formula, symmetry, system, experiment, functional, result
orthorhombic Sc₂TeS₂, Immm, -, -, r²SCAN+rVV10, lattice thermal conductivity in its best direction at 300 K by the Boltzmann equation in r2SCAN 8.01 W/(m K)
trigonal Pt₂GeS₆, P3̄1m, temperature: 300, -, r²SCAN+rVV10, lattice thermal conductivity in its best direction at 300 K by the Boltzmann equation in r2SCAN 52.62 W/(m K); mean lattice thermal conductivity with one isotope of each element at 300 K by the Boltzmann equation in r2SCAN 37.20 W/(m K); share of the heat-carrying phonons' scattering that is by four-phonon collisions at 300 K by the Boltzmann equation in r2SCAN 3.9 %; free path beyond which half of the heat is carried at 300 K by the Boltzmann equation in r2SCAN 132.4 nm; lattice thermal conductivity along a at 300 K by the Boltzmann equation in r2SCAN 52.62 W/(m K); lattice thermal conductivity along b at 300 K by the Boltzmann equation in r2SCAN 52.62 W/(m K)
triclinic Ge₂Te₃, P1, -, -, r²SCAN+rVV10, lattice thermal conductivity in its best direction at 300 K by the Boltzmann equation in r2SCAN 0.57 W/(m K)
ZnAs, P21/c, temperature: 300, "ZnAs (Pbca): thermal conductivity = 2 W/(m K) (295 K, total conductivity measured at 2-400 K)", r²SCAN, lattice thermal conductivity in its best direction at 300 K by the Boltzmann equation in r2SCAN 5.38 W/(m K); mean lattice thermal conductivity with one isotope of each element at 300 K by the Boltzmann equation in r2SCAN 4.27 W/(m K); share of the heat-carrying phonons' scattering that is by four-phonon collisions at 300 K by the Boltzmann equation in r2SCAN 11.7 %; free path beyond which half of the heat is carried at 300 K by the Boltzmann equation in r2SCAN 78.8 nm; lattice thermal conductivity along a at 300 K by the Boltzmann equation in r2SCAN 5.12 W/(m K); lattice thermal conductivity along b at 300 K by the Boltzmann equation in r2SCAN 3.91 W/(m K)
kesterite SnCdAg₂Se₄, -, temperature: 300, -, r²SCAN, lattice thermal conductivity in its best direction at 300 K by the Boltzmann equation in r2SCAN 0.59 W/(m K); mean lattice thermal conductivity with one isotope of each element at 300 K by the Boltzmann equation in r2SCAN 0.57 W/(m K); share of the heat-carrying phonons' scattering that is by four-phonon collisions at 300 K by the Boltzmann equation in r2SCAN 40.6 %; free path beyond which half of the heat is carried at 300 K by the Boltzmann equation in r2SCAN 14.9 nm; lattice thermal conductivity along a at 300 K by the Boltzmann equation in r2SCAN 0.56 W/(m K); lattice thermal conductivity along b at 300 K by the Boltzmann equation in r2SCAN 0.56 W/(m K)
trigonal ordered Ga₀.₅Al₀.₅N, P3m1, temperature: 300, -, r²SCAN, lattice thermal conductivity in its best direction at 300 K by the Boltzmann equation in r2SCAN 213.21 W/(m K); mean lattice thermal conductivity with one isotope of each element at 300 K by the Boltzmann equation in r2SCAN 200.47 W/(m K); share of the heat-carrying phonons' scattering that is by four-phonon collisions at 300 K by the Boltzmann equation in r2SCAN 2.6 %; free path beyond which half of the heat is carried at 300 K by the Boltzmann equation in r2SCAN 528.1 nm; lattice thermal conductivity along a at 300 K by the Boltzmann equation in r2SCAN 213.21 W/(m K); lattice thermal conductivity along b at 300 K by the Boltzmann equation in r2SCAN 213.21 W/(m K)
monoclinic SrTeO₃, P2₁/c, temperature: 300, -, r²SCAN, lattice thermal conductivity in its best direction at 300 K by the Boltzmann equation in r2SCAN 2.26 W/(m K); mean lattice thermal conductivity with one isotope of each element at 300 K by the Boltzmann equation in r2SCAN 1.97 W/(m K); share of the heat-carrying phonons' scattering that is by four-phonon collisions at 300 K by the Boltzmann equation in r2SCAN 12.3 %; free path beyond which half of the heat is carried at 300 K by the Boltzmann equation in r2SCAN 19.2 nm; lattice thermal conductivity along a at 300 K by the Boltzmann equation in r2SCAN 1.65 W/(m K); lattice thermal conductivity along b at 300 K by the Boltzmann equation in r2SCAN 2.12 W/(m K)
cubic SnS, P2₁3, temperature: 300, "SnS (Pnma): thermal conductivity = 2.42 W/(m K) (single crystal, 300 K, light flash and DSC)", r²SCAN+rVV10, lattice thermal conductivity in its best direction at 300 K by the Boltzmann equation in r2SCAN 2.50 W/(m K); mean lattice thermal conductivity with one isotope of each element at 300 K by the Boltzmann equation in r2SCAN 2.53 W/(m K); share of the heat-carrying phonons' scattering that is by four-phonon collisions at 300 K by the Boltzmann equation in r2SCAN 4.8 %; free path beyond which half of the heat is carried at 300 K by the Boltzmann equation in r2SCAN 19.3 nm; lattice thermal conductivity along a at 300 K by the Boltzmann equation in r2SCAN 2.50 W/(m K); lattice thermal conductivity along b at 300 K by the Boltzmann equation in r2SCAN 2.50 W/(m K)
rhombohedral AlBe₂CN, R3m, temperature: 300, -, r²SCAN, lattice thermal conductivity in its best direction at 300 K by the Boltzmann equation in r2SCAN 52.15 W/(m K); mean lattice thermal conductivity with one isotope of each element at 300 K by the Boltzmann equation in r2SCAN 50.14 W/(m K); share of the heat-carrying phonons' scattering that is by four-phonon collisions at 300 K by the Boltzmann equation in r2SCAN 2.8 %; free path beyond which half of the heat is carried at 300 K by the Boltzmann equation in r2SCAN 72.5 nm; lattice thermal conductivity along a at 300 K by the Boltzmann equation in r2SCAN 52.15 W/(m K); lattice thermal conductivity along b at 300 K by the Boltzmann equation in r2SCAN 52.15 W/(m K)
trigonal ordered Ge₀.₇₅Si₀.₂₅O₂, P3₂, -, -, r²SCAN, lattice thermal conductivity in its best direction at 300 K by the Boltzmann equation in r2SCAN 7.67 W/(m K)
scheelite ZrGeO₄, -, temperature: 300, -, r²SCAN, lattice thermal conductivity in its best direction at 300 K by the Boltzmann equation in r2SCAN 15.14 W/(m K); mean lattice thermal conductivity with one isotope of each element at 300 K by the Boltzmann equation in r2SCAN 13.57 W/(m K); share of the heat-carrying phonons' scattering that is by four-phonon collisions at 300 K by the Boltzmann equation in r2SCAN 2.0 %; free path beyond which half of the heat is carried at 300 K by the Boltzmann equation in r2SCAN 33.6 nm; lattice thermal conductivity along a at 300 K by the Boltzmann equation in r2SCAN 15.14 W/(m K); lattice thermal conductivity along b at 300 K by the Boltzmann equation in r2SCAN 15.14 W/(m K)
hexagonal BeTe, P6₃mc, -, -, r²SCAN, lattice thermal conductivity in its best direction at 300 K by the Boltzmann equation in r2SCAN 58.96 W/(m K)
Cs3VTe3Se, Pnma, temperature: 300, -, r²SCAN+rVV10, lattice thermal conductivity in its best direction at 300 K by the Boltzmann equation in r2SCAN 0.20 W/(m K); mean lattice thermal conductivity with one isotope of each element at 300 K by the Boltzmann equation in r2SCAN 0.19 W/(m K); share of the heat-carrying phonons' scattering that is by four-phonon collisions at 300 K by the Boltzmann equation in r2SCAN 27.0 %; free path beyond which half of the heat is carried at 300 K by the Boltzmann equation in r2SCAN 2.7 nm; lattice thermal conductivity along a at 300 K by the Boltzmann equation in r2SCAN 0.17 W/(m K); lattice thermal conductivity along b at 300 K by the Boltzmann equation in r2SCAN 0.20 W/(m K)
orthorhombic HfPbO₄, Cmmm, "temperature: 300, grain: 20", -, r²SCAN, lattice thermal conductivity in its best direction at 300 K by the Boltzmann equation in r2SCAN 28.53 W/(m K); mean lattice thermal conductivity with one isotope of each element at 300 K by the Boltzmann equation in r2SCAN 21.98 W/(m K); share of the heat-carrying phonons' scattering that is by four-phonon collisions at 300 K by the Boltzmann equation in r2SCAN 4.7 %; free path beyond which half of the heat is carried at 300 K by the Boltzmann equation in r2SCAN 46.9 nm; lattice thermal conductivity along a at 300 K by the Boltzmann equation in r2SCAN 20.04 W/(m K); lattice thermal conductivity along b at 300 K by the Boltzmann equation in r2SCAN 17.10 W/(m K)
MgCdSb4, F222, temperature: 300, -, r²SCAN+rVV10, lattice thermal conductivity in its best direction at 300 K by the Boltzmann equation in r2SCAN 2.90 W/(m K); mean lattice thermal conductivity with one isotope of each element at 300 K by the Boltzmann equation in r2SCAN 2.39 W/(m K); share of the heat-carrying phonons' scattering that is by four-phonon collisions at 300 K by the Boltzmann equation in r2SCAN 13.9 %; free path beyond which half of the heat is carried at 300 K by the Boltzmann equation in r2SCAN 48.8 nm; lattice thermal conductivity along a at 300 K by the Boltzmann equation in r2SCAN 1.71 W/(m K); lattice thermal conductivity along b at 300 K by the Boltzmann equation in r2SCAN 2.49 W/(m K)
cubic Lu₂O₃, -, temperature: 300, "thermal conductivity = 12.5 W/(m K) (bixbyite, 298 K)", r²SCAN, lattice thermal conductivity in its best direction at 300 K by the Boltzmann equation in r2SCAN 13.81 W/(m K); mean lattice thermal conductivity with one isotope of each element at 300 K by the Boltzmann equation in r2SCAN 13.87 W/(m K); share of the heat-carrying phonons' scattering that is by four-phonon collisions at 300 K by the Boltzmann equation in r2SCAN 2.3 %; free path beyond which half of the heat is carried at 300 K by the Boltzmann equation in r2SCAN 158.6 nm; lattice thermal conductivity along a at 300 K by the Boltzmann equation in r2SCAN 13.81 W/(m K); lattice thermal conductivity along b at 300 K by the Boltzmann equation in r2SCAN 13.81 W/(m K)